Calculated properties

Q: What does LDA give for rock-salt InN?
A: The mean atomic volume is 12.2 Å³/atom.
In experiments on InN (P63mc), the volume is 15.39 Å³/atom (diffraction).

Task: estimate the PBEsol result for K2AlInTe4 [No. 121].
Answer: elastic tensor component C13 8.64 GPa, elastic tensor component C33 57.54 GPa, elastic tensor component C44 10.82 GPa, Poisson's ratio (Hill) 0.245, aggregate compressional wave velocity VP 2.782 km/s and isotropic aggregate VS 1.616 km/s

Q: What does r2SCAN give for Ta3W5 [P4/mmm]?
A: The lattice constant a is 3.204 Å, the c lattice constant is 12.91 Å, the volumetric mass density is 18.33 g/cc and the mean NN distance is 2.758 Å.

Task: estimate the WC result for SbTe2Se3 [No. 6].
Answer: near-Fermi-level density of states (DOS, window half-width ≈ 0.4 eV) 0.449 states/eV per atom

Q: What does HISS give for Co3MoN4 [No. 31] (remark: doubtful: it relaxed to a cell whose proportions differ from the given one's by over 8%)?
A: The near-Fermi-level density of states (DOS, window half-width ≈ 0.4 eV) is 0.232 states/eV per atom.

Q: What does HSE06 give for delafossite AgAlO2 [No. 166] (12 GPa)?
A: The computed energy band gap is 3.02 eV.
As measured, AgAlO2 (R-3m) at ambient pressure has an optical gap of 3.6 eV (powder, diffuse reflectance).

Q: What does PBEsol give for ZnAl2Se4 [No. 111] (uniaxially strained by +0.75% along [110])?
A: The strain energy Es is 0.324 meV per atom and the axial stress under uniaxial loading (tensile positive) is 0.626 GPa.

Task: estimate the LDA result for YAuSi [P-62m].
Answer: near-Fermi-level density of states (DOS, window half-width ≈ 0.2 eV) 0.190 states/eV per atom

Task: estimate the SevenNet-0 (machine-learned potential) result for YScPdCu [No. 216].
Answer: shear modulus (VRH average) 12.74 GPa, E_VRH 36.38 GPa, elastic tensor component C11 104.5 GPa, elastic tensor component C12 73.80 GPa, elastic tensor component C44 11.24 GPa and Poisson's ratio (Hill) 0.428

Q: What does r2SCAN give for Cd4HgTe5 [R3m]?
A: The volumetric mass density is 6.059 g/cc, the mean NN distance is 2.840 Å, the lattice constant a is 4.642 Å, the c lattice constant is 56.77 Å and the ⟨d⟩ from the Hg site to its 4 NNs is 2.845 Å.

Task: estimate the r2SCAN result for Mn2CoGe [F-43m] (remark: doubtful: the run may have ended in a false, metastable or unconverged electronic or spin state).
Answer: near-Fermi-level density of states (DOS, window half-width ≈ 0.2 eV) 0.450 states/eV per atom, Fermi-surface average of vF 4.255 10⁵ m/s, spin polarisation near the Fermi level -17.53 % and maximum local spin moment 3.846 Bohr magnetons

Task: estimate the LDA result for Cs2SrI3Cl [No. 71] (remark: doubtful: it includes the strain energy of another functional's geometry).
Answer: formation energy from the elements -2.02 eV atom⁻¹

Task: estimate the HSE06 result for Mn4CP [No. 97] (with the lattice vectors of Mn4BC).
Answer: near-Fermi-level density of states (DOS, window half-width ≈ 0.2 eV) 0.302 states/eV per atom, spin polarisation near the Fermi level -7.95 % and maximum local spin moment 2.592 Bohr magnetons

Q: What does r2SCAN give for Nb2Mn3Sn [R-3m] (on the lattice of Nb2Mn3Ge)?
A: The mean NN distance is 2.603 Å and the ⟨d⟩ from the Sn site to its 6 NNs is 2.468 Å.

Q: What does HSE06 give for IrCu2 [No. 164]?
A: The computed energy band gap is 0.00 eV.

Q: What does PBEsol give for SrCdOTe [P63mc] (on the lattice of SrZnOTe)?
A: The static relative permittivity is 11.0.